First-principles data

Q: What does DFT (LDA) give for CsCO3 in R-3c?
A: The cell volume per atom is 21.5 Å³/atom.

Task: estimate the WC result for ordered MgSe0.5Te0.5 in R-3m.
Answer: CBM effective mass 0.24 m₀

Task: estimate the DFT-HSE06 result for Mg4NiRh in Cmmm.
Answer: bulk modulus B 62 GPa

Task: estimate the MACE-MPA-0 (machine-learned potential) result for Ba2LaZrO6 in C2/m (uniaxial strain ∥ [010]: -2.4%, transverse dimensions constant).
Answer: energy relative to the unstrained structure 4.483 meV per atom and tension-positive uniaxial stress -3.508 GPa

Task: estimate the DFT-PBEsol result for LuNbSe4 in C2/c.
Answer: electronic density of states near the Fermi level (within about 0.4 eV) 0.190 states/eV per atom

Q: What does AM05 give for SrCrGe in P4/nmm (remark: not the ground state)?
A: The electronic density of states near the Fermi level (within about 0.2 eV) is 0.695 states/eV per atom, the electron spin polarization in an energy window around EF is 3.19 % and the maximum atom-resolved spin moment is 2.684 Bohr magnetons.

Task: estimate the DFT (LDA) result for Sr3SiCl2 in Immm.
Answer: theoretical band-gap energy 0.00 eV

Q: What does DD-r2SCANH give for ScInAl2N4 in P-4m2 (under 5 GPa pressure)?
A: The theoretical band-gap energy is 3.67 eV.

Q: What does PET-OMAD-S (machine-learned potential) give for HfSiC2 in Pmc2_1 (-3.6% (001) biaxial strain, out-of-plane dimension fixed)?
A: The energy relative to the unstrained structure is 53.72 meV per atom and the average in-plane normal stress (+ tensile, − compressive) is -20.69 GPa.

Task: estimate the DFT-r2SCAN result for YSc4InN6 in Pmmm.
Answer: CBM effective mass 0.34 m₀

Task: estimate the MACE-MPA-0 (machine-learned potential) result for scheelite-type HfSiO4 (-2.4% isotropic strain within the (110) plane).
Answer: energy relative to the unstrained structure 14.38 meV per atom and average in-plane normal stress (+ tensile, − compressive) -9.880 GPa

Q: What does DFT-PBEsol give for ZnAlSbTe in R3m (+2% uniaxial strain parallel to [1-100])?
A: The cell volume per atom is 28.8 Å³/atom.

Q: What does MACE-MPA-0 (machine-learned potential) give for L12 Ni3In?
A: The cell volume per atom is 13.1 Å³/atom.

Task: estimate the MACE-MPA-0 (machine-learned potential) result for Nb3MoCN2 in Immm.
Answer: G_VRH 101.6 GPa, Hill-averaged Young's modulus 271.9 GPa, ν (Hill average) 0.338, vL (polycrystal) 7.128 km/s, polycrystalline transverse sound velocity 3.526 km/s and elastic-constant Debye temperature TD 514.2 K

Task: estimate the RPA@r2SCAN result for RbNaS in F-43m (remark: doubtful: it includes the strain energy of another functional's geometry).
Answer: E_f -1.20 eV/atom

Task: estimate the DFT-PBEsol result for Ga2S3 in R-3c.
Answer: lowest zone-center optical phonon frequency (negative if imaginary) 75.63 1/cm, direction-averaged lattice contribution to the thermal conductivity at room temperature 3.332 W/mK, lattice contribution to the thermal conductivity normal to the c axis at room temperature 2.846 W/mK, κL along the c axis at room temperature 4.305 W/mK and orientation-averaged phonon thermal conductivity at room temperature for isotopically pure material 3.348 W/mK

Q: What does DFT-r2SCAN give for MgAu2GeS2Se2 in C2?
A: The mass per unit volume is 5.970 g/cm^3, the mean nearest-neighbour (NN) spacing is 2.349 angstrom, the a is 11.59 angstrom, the lattice parameter b is 6.387 angstrom, the unit-cell edge length c is 6.439 angstrom and the conventional unit cell angle β is 123.7 degrees.

Q: What does DFT-PBEsol give for Mo3Nb3Pt2 in R32 (remark: doubtful)?
A: The bulk resistivity at room temperature is 188.6 μΩ cm.

Q: What does optB88-vdW give for RbKAuAs in P2_1/m (-1.5% isotropic strain within the (010) plane)?
A: The theoretical band-gap energy is 0.98 eV.

Q: What does DFT-PBEsol give for La2NiAs2 in I4/mmm (remark: without LO-TO splitting)?
A: The maximum zone-center phonon frequency (no LO-TO splitting) is 341 1/cm.

Task: estimate the r2SCAN+D4 result for KNa2MgH5 in Immm.
Answer: static relative permittivity 8.6

As measured, Mn2FeSi (F-43m) has a = 5.672 Å (polycrystal, 295 K, X-ray diffraction).
Q: What does DFT-r2SCAN give for Mn2FeSi in F-43m (remark: not the ground state)?
A: The mass per unit volume is 6.710 g/cm^3, the mean nearest-neighbour (NN) spacing is 2.497 angstrom, the a is 5.768 angstrom and the ⟨dNN⟩ (Si site, 8-fold coordination) is 2.497 angstrom.

Task: estimate the DFT-PBEsol result for Sn2ZnO3 in C2/m.
Answer: electronic density of states near the Fermi level (within about 0.4 eV) 0.227 states/eV per atom, G_VRH 15.69 GPa, Hill-averaged Young's modulus 42.48 GPa, ν (Hill average) 0.353, vL (polycrystal) 3.413 km/s and polycrystalline transverse sound velocity 1.625 km/s

Q: What does DFT-r2SCAN give for Ba2YZrO6 in C2/m (+1.2% biaxial strain in the (001) plane)?
A: The a is 10.64 angstrom, the lattice parameter b is 6.142 angstrom, the unit-cell edge length c is 6.092 angstrom, the mass per unit volume is 5.675 g/cm^3, the mean nearest-neighbour (NN) spacing is 2.244 angstrom and the distance from zirconium to the closest atom in its first coordination shell is 2.103 angstrom.